Computed values

We ran r2SCAN meta-GGA on RaZrO3 (Pm-3m, No. 221) and found that its atomic volume is 15.3 Å³ per atom.

We ran HSE06+D3 on ScBrI2 (Cm, No. 8) and found that its theoretical electronic band gap is 3.51 eV.

When GdAgGa2Al (I-4m2, No. 119) is calculated with HSE06 hybrid DFT, the enthalpy of formation is -0.50 eV per atom.

When ZrGeO4 (Cmmm, No. 65) (at a pressure of 2 GPa) is calculated with HSE06 hybrid DFT, the longest Ge bond length in the first coordination shell is 1.950 Å and the volume strain εV is -0.846 %.

When HfTaC2 (P4/mmm) is calculated with DFT (PBEsol), the Debye temperature ΘD from the average sound velocity is 575.9 K.

We ran HSE06 hybrid DFT on YCuMo2O8 (P-1, No. 2) and found that its bulk modulus B is 91 GPa.

When V2Pt (Fmmm, No. 69) (lattice parameters set to V2Ni values) is calculated with PBEsol+SOC, the D(E) averaged from about 0.2 eV below to about 0.2 eV above EF is 0.901 states/eV per atom.

When CaTlO6Br (P312, No. 149) is calculated with r2SCAN meta-GGA, the atomic volume is 13.4 Å³ per atom.

We ran DFT (PBEsol) on SrCd2As2 (R-3m) and found that its atomic volume is 25.7 Å³ per atom.

We ran r2SCAN meta-GGA on MnP-type PtGe and found that its atomic volume is 16.4 Å³ per atom. When PtGe (Pnma) is measured, the volume is 16.08 Å³/atom (diffraction).

When Sr2CuGe (R3m, No. 160) is calculated with SevenNet-0 (machine-learned potential) (remark: without LO-TO splitting), the highest Γ-point phonon frequency is 154 cm-1.

We ran DFT-LDA on ZnCd4S2Se3 (Imm2, No. 44) and found that its direction-averaged hole mass mh (harmonic mean) is 0.175 m_e.